Simulation summary

formula & symmetry & case & functional & remark & result & measured \\
\hline
Zn$_2$SiO$_4$-III & - & -0.5% biaxial strain in the (010) plane & PBEsol & - & wavenumber of the lowest-lying optical phonon at the Brillouin zone centre (negative if imaginary) 65.53 cm⁻¹; one-third of the trace of the high-frequency dielectric tensor 3.246; n$_{avg}$ (long-wavelength limit, mean over directions) 1.802 & unstrained Zn2SiO4 (rhombohedral, R-3): refractive index = 1.71 (anisotropic) \\
IrCoCuAl & F$\bar{4}$3m, No. 216 & - & PBEsol & - & wavenumber of the lowest-lying optical phonon at the Brillouin zone centre (negative if imaginary) 166.5 cm⁻¹ & - \\
In$_2$AlN$_3$ & P3m1, No. 156 & -0.5% uniaxial strain along [0001] & revM11 & - & theoretical minimum vertical band gap 6.816 eV & - \\
W$_3$MoSe$_2$Te$_6$ & P3m1, No. 156 & - & r2SCAN+rVV10 & - & theoretical E$_g$ 0.37 eV & - \\
full-Heusler ScCo$_2$Sn & - & at 20 GPa & OFR2 & - & density of states within about 0.2 eV of the Fermi energy 0.319 states/eV per atom; average Fermi velocity 4.557 10⁵ m/s; DOS spin polarization near E$_F$ 85.81 %; largest local magnetic moment (spin contribution) 0.644 Bohr magnetons & ScCo2Sn (Fm-3m) at ambient pressure: ordered moment = 0.55 μB (for Co, magnetization at 5 K) \\
ScAgIn$_2$ & Fm$\bar{3}$m, No. 225 & - & LDA & without LO-TO splitting & maximum zone-center phonon frequency (no LO-TO splitting) 200 cm⁻¹ & - \\
GaAlSb$_2$ & P3m1, No. 156 & +1% uniaxial strain along [0001] & HSE06 & - & mean transverse strain ε$_{trans}$ -0.167 % & - \\
PbZn$_3$Se$_2$Te$_2$ & Cm, No. 8 & - & PBEsol & - & V/N 24.1 Å³ per atom & - \\
Sr2AsBr & R-3m & +3.6% biaxial strain in the (0001) plane, other dimensions held & PBE0 & - & theoretical E$_g$ 2.65 eV & - \\
KGaSe$_2$ & I4/mcm, No. 140 & - & r²SCAN & - & m$_e$* 0.42 m0 & - \\
PbSiGe$_2$ & C2/m, No. 12 & +3% uniaxial strain along [010] & AM05 & - & theoretical E$_g$ 0.00 eV & - \\
LuBiO$_2$S & P3m1, No. 156 & - & PBEsol & - & m$_e$* 0.52 m0 & - \\